When ReCl3 (R-3m) is measured, the volume is 26.13 Å³/atom (diffraction). At the r²SCAN+D4 level, rhenium trichloride in R-3m shows a mean atomic volume of 26.1 Å³/atom.

In experiments on CsCl (Pm-3m), the volume is 34.84 Å³/atom (diffraction). According to r²SCAN0, α-cesium chloride has a mean atomic volume of 35.2 Å³/atom.